DFT results

1. Mg4SeTe3 in P-4m2: hybrid DFT (HSE06) theoretical smallest direct gap 3.026 eV
2. hexagonal TlY2RbTe4 in P-6m2: DFT (r2SCAN) theoretical band gap 1.49 eV
3. trigonal ordered Hf0.5Ti0.5S0.25Se1.75 in P3m1, +2% (0001) biaxial strain, out-of-plane dimension fixed: rVV10 density of states within about 0.4 eV of the Fermi level 0.329 states/eV per atom, energy relative to the unstrained cell 7.584 meV/atom, mean in-plane stress, positive in tension 2.475 GPa
4. AgAlS2 in C2/c: hybrid DFT (HSE06) (remark: doubtful: it relaxed to a cell whose proportions differ from the given one's by over 8%) volume 23.2 Å³/atom; vs observed: AgAlS2 (P3m1): volume = 18.14 Å³/atom (diffraction)
5. CsRbK4Te2H2 in I4/mmm, -4.5% uniaxial strain along [110], other dimensions held: hybrid DFT (HSE06) theoretical band gap 3.12 eV
6. MgHg3S3Te in Pmn21: PET-OMat-S+D3(BJ) (machine-learned potential) energy of formation -0.44 eV/atom
7. tetragonal CdAg2SiTe4 in I-42m: PET-OMAD-S (machine-learned potential) (remark: without LO-TO splitting) top optical phonon 340 cm-1
8. tetragonal Al2AuAgS4 in I-4: DFT (r2SCAN) mean electron mass 0.22 m_e